First-principles data

Formula & Symmetry & Case & Method & Remark & Result & expt. \\
\hline
TiVSi4 & Amm2 & (010) surface, 5.2 Å film & DFT-PBE & - & N(E) within ~0.2 eV of EF 0.749 states/eV per atom & - \\
PtPdSi2 & Pmc21 & (010) surface, 12.2 Å film & DFT-PBEsol & - & N(E) within ~0.2 eV of EF 0.472 states/eV per atom & - \\
CsCl-type CuY(110) surface & - & 12.1 Å film & DFT-PBEsol & - & N(E) within ~0.2 eV of EF 0.734 states/eV per atom & - \\
Ga2NP & P3m1, #156 & - & DFT-PBEsol & - & N(E) within ~0.2 eV of EF 0.086 states/eV per atom & - \\
FeS4Ti2 & C2/m, #12 & - & DFT-r2SCAN & - & N(E) within ~0.2 eV of EF 0.489 states/eV per atom & - \\
1T-niobium disulphide & - & - & optB88-vdW & - & N(E) within ~0.2 eV of EF 0.554 states/eV per atom; Fermi velocity averaged over the Fermi surface 4.726 10⁵ m/s & - \\
CuPt-ordered In0.5Ga0.5Sb(11-20) surface & - & 6.6 Å film & PBE+D3(BJ) & doubtful & N(E) within ~0.2 eV of EF 0.077 states/eV per atom & - \\
AlIn6 & - & (100)-oriented film, about 12 Å thick & DFT-PBEsol & - & N(E) within ~0.2 eV of EF 0.493 states/eV per atom & - \\
bcc indium metal(110) surface & - & 16.2 Å film & DFT-PBE & - & N(E) within ~0.2 eV of EF 0.536 states/eV per atom & - \\
Pt2GeSi & Pmn21 & (100) surface, 7.3 Å film & DFT-PBEsol & - & N(E) within ~0.2 eV of EF 0.397 states/eV per atom & - \\
hcp nickel(10-10) surface & - & 8.6 Å film & DFT-PBE & - & N(E) within ~0.2 eV of EF 1.845 states/eV per atom; spin polarization near the Fermi level -81.27 %; largest single-site spin moment (m_max) 0.756 μB & - \\
AuCuSb2 & P-3m1 & (10-10) surface, 14.8 Å film & DFT-PBEsol & doubtful & N(E) within ~0.2 eV of EF 0.333 states/eV per atom & - \\
Cu3Al2 & - & (001) film, about 8 Å thick ({210} on the underlying cubic axes), with In for the outermost Al & DFT-PBE & - & N(E) within ~0.2 eV of EF 0.423 states/eV per atom & - \\
Pt2Pd3 & C2/m & (100) surface, 4.0 Å film & WC & - & N(E) within ~0.2 eV of EF 1.865 states/eV per atom & - \\
CoFe2Ni(110) surface & P4/mmm, #123 & 6.1 Å film & DFT-PBEsol & - & N(E) within ~0.2 eV of EF 0.911 states/eV per atom; spin polarization near the Fermi level -58.81 %; largest single-site spin moment (m_max) 2.880 μB & - \\
CoMnP2 & - & (010)-oriented film, about 10 Å thick (on the ordered crystal's own axes) & DFT-PBEsol & doubtful: a missing or small moment may come from starting with too little spin, or none & N(E) within ~0.2 eV of EF 0.853 states/eV per atom & - \\
elemental antimony & - & (11-20)-oriented film, about 9 Å thick, with Sn for the outermost Sb & PW91 & - & N(E) within ~0.2 eV of EF 0.513 states/eV per atom & - \\
MoTi & Cmmm, #65 & - & DFT-r2SCAN & - & N(E) within ~0.2 eV of EF 1.159 states/eV per atom; Fermi velocity averaged over the Fermi surface 4.497 10⁵ m/s & - \\
ordered Hf0.5Ti0.5Si(010) surface & P21/m, #11 & 7.4 Å film & DFT-PBEsol & - & N(E) within ~0.2 eV of EF 0.605 states/eV per atom & - \\
C54 TiSi2 & Fddd & (001) surface, 8.5 Å film & DFT-r2SCAN & - & N(E) within ~0.2 eV of EF 0.681 states/eV per atom & - \\
WMoGeSi3 & Amm2 & (010) surface, 6.8 Å film & vdW-DF-cx & - & N(E) within ~0.2 eV of EF 0.694 states/eV per atom & - \\
L12 FePt3 & - & - & DFT-PBEsol & not the ground state & N(E) within ~0.2 eV of EF 1.143 states/eV per atom; Fermi velocity averaged over the Fermi surface 2.971 10⁵ m/s; spin polarization near the Fermi level -40.50 %; largest single-site spin moment (m_max) 3.144 μB & ordered moment = 3.3 μB (for Fe, neutron diffraction) \\
TaMn2Al & Fm-3m & (110) surface, 8.4 Å film & DFT-PBEsol & - & N(E) within ~0.2 eV of EF 0.922 states/eV per atom; spin polarization near the Fermi level -35.84 %; largest single-site spin moment (m_max) 2.311 μB & - \\
CoFe3NiPd(010) surface & Amm2, #38 & 3.6 Å film & DFT (LDA) & - & N(E) within ~0.2 eV of EF 1.179 states/eV per atom; spin polarization near the Fermi level -63.63 %; largest single-site spin moment (m_max) 2.814 μB & - \\
CaF2-type cobalt disilicide(110) surface & - & 7.5 Å film & PW91 & - & N(E) within ~0.2 eV of EF 0.633 states/eV per atom & - \\
rock-salt lutetium monosulfide(110) surface & Fm-3m, #225 & 9.4 Å film & DFT-PBEsol & doubtful & N(E) within ~0.2 eV of EF 0.664 states/eV per atom & - \\
L12 Pd3Au & Pm-3m & - & DFT-PBEsol & - & N(E) within ~0.2 eV of EF 1.311 states/eV per atom & - \\
GaSbTe3 & R3m, #160 & atomically thin sheet, 3 layers & PBEsol+D3 & doubtful & N(E) within ~0.2 eV of EF 0.331 states/eV per atom & - \\
rock-salt TiN & Fm-3m & - & WC & - & N(E) within ~0.2 eV of EF 0.422 states/eV per atom; Fermi velocity averaged over the Fermi surface 7.071 10⁵ m/s & - \\
EuO & Fm-3m & (001) surface, 5.1 Å film & DFT (LDA) & doubtful & N(E) within ~0.2 eV of EF 0.377 states/eV per atom; spin polarization near the Fermi level 97.88 % & - \\
AgAu2HfZr5(100) surface & Fmm2, #42 & 9.2 Å film & DFT-r2SCAN & - & N(E) within ~0.2 eV of EF 1.147 states/eV per atom & - \\
MoS6VW & Cm, #8 & atomically thin sheet, 1 layer & r2SCAN+D3(BJ) & - & N(E) within ~0.2 eV of EF 0.377 states/eV per atom & - \\